Experimentally, SnSb2Te4 (R-3m) has a formation enthalpy of -143.6 kJ/mol (powder, 298 K, EMF of concentration cells). According to rev-vdW-DF2, rhombohedral SnSb₂Te₄ (#166) has an E_form of -0.18 eV per atom.